Simulation summary

formula & symmetry & system & functional & remark & result & measured \\
\hline
Hf1 S8 Sn1 V2 & P2/m & constrained to the TiV$_2$SnS$_8$ lattice & optB86b-vdW & - & density of states within about 0.4 eV of the Fermi level 0.521 states/eV per atom; spin polarisation near the Fermi level 62.96 %; largest spin moment on one atom 1.064 μB & - \\
MoRu2Al6 & Fmmm & - & PET-OMat-S (machine-learned potential) & - & volume 15 Å³ per atom & - \\
Lu1 N2 Y1 & P$\bar{3}$m1 & +1.2% isotropic strain within the (0001) plane & DFT-HSE06 & - & calculated smallest direct gap 1.617 eV; energy relative to the unstrained cell 5.547 meV/atom; mean in-plane stress, positive in tension 4.790 GPa & - \\
C2 Ga1 Nb4 & R$\bar{3}$m & +2% strain along [11$\bar{2}$0], no Poisson relaxation & DFT-HSE06 & - & calculated band gap 0.0 eV & - \\
Al8 Cu3 Ir1 & Pm$\bar{3}$m & - & DFT-HSE06 & - & calculated band gap 0.0 eV & - \\
Bi1 Ge1 Sb1 Se4 & - & free-standing 2D crystal & DFT-PBEsol & doubtful & work function 5.5 eV & - \\
K1 La1 O6 Sn1 Zr1 & I$\bar{4}$ & +2% isotropic strain within the (110) plane & DFT-r2SCAN & - & calculated smallest direct gap 4.250 eV & - \\
Ca1 Mn1 Mo1 P2 & I$\bar{4}$m2 & - & DFT-PBEsol & - & density of states within about 0.2 eV of the Fermi level 0.655 states/eV per atom; spin polarisation near the Fermi level -4.38 %; largest spin moment on one atom 2.300 μB & - \\
Mo13 Nb3 & Amm2 & -2.4% isotropic strain within the (001) plane & DFT-PBEsol & - & calculated band gap 0.0 eV & - \\
Ge2 Mo1 Ni2 Pd1 & P4mm & - & MACE-MPA-0 (machine-learned potential) & - & volume 14 Å³ per atom & - \\
Au2 Y1 Zn5 & Immm & - & DFT-r2SCAN & - & formation energy -0.4 eV per atom & - \\
Fe1 Pt3 & I4/mmm & +1.5% isotropic strain within the (001) plane & DFT-PBEsol & - & magnetic moment 0.9 μB per atom & unstrained Fe0.25Pt0.75 (alloy, Fm-3m): saturation moment per atom = 0.94 μB (4.2 K, magnetization) \\
As1 Lu2 Te1 & P6$_3$/mmc & - & DFT-r2SCAN & - & density of states within about 0.4 eV of the Fermi level 0.372 states/eV per atom & - \\
Al4 Co1 Ir1 Rh1 & Amm2 & -2% isotropic strain within the (001) plane & r²SCAN+rVV10 & - & volume 14 Å³ per atom & - \\
nickelous oxide & R$\bar{3}$m & +1.5% strain along [1$\bar{1}$00], no Poisson relaxation & DFT-r2SCAN & doubtful & electron effective mass 1.08 electron masses & - \\
Be1 Cd5 S4 Te2 & P3m1 & - & DFT-r2SCAN & doubtful: the gap is so narrow that the bands may be inverted & electron effective mass 0.13 electron masses & - \\
Cd7 S1 Te6 & R3m & - & DFT-PBEsol & - & formation energy -0.4 eV per atom & - \\
Pb2 S4 Sn1 Zn1 & R$\bar{3}$m & - & PET-OMAD-S (machine-learned potential) & - & elastic constant C44 32.16 GPa; Poisson's ratio (Hill average) 0.408 & - \\
Ba6 Cu5 O15 & R32 & - & SevenNet-0 (machine-learned potential) & - & lowest optical phonon at the zone centre (negative if imaginary) 26.71 cm⁻¹ & - \\
Ga1 S1 Se1 & P1 & - & DFT-r2SCAN & doubtful & hole mass (harmonic mean over directions) 1.640 m_e & - \\
C$_{10}$H$_8$BrN$_3$O$_2$ & P2$_1$/m & -1% isotropic strain within the (001) plane & r²SCAN+D3(BJ) & doubtful & electron effective mass 8.08 electron masses & - \\
tetragonal CaTiO3 & I4/mcm & -0.75% uniaxial strain along [110] & rigid-ion Morse (force field) & - & volume 11 Å³ per atom & unstrained CaTiO3 (I4/mcm): volume = 11.76 Å³/atom (298 K, diffraction) \\
Ag2 La1 Y3 & P4/mmm & - & DFT-r2SCAN & - & lattice constant a 3.625 Å; lattice constant c 12.69 Å; density 6.185 g/cm³; mean distance to the nearest neighbour 3.205 Å; shortest distance from Y to its first shell of neighbours 3.112 Å; longest distance from Y to its first shell of neighbours 3.155 Å & - \\
P1 Pt1 Ru1 & F$\bar{4}$3m & +1% biaxial (110) strain at constant perpendicular cell length & MGGAC & - & calculated band gap 0.0 eV & - \\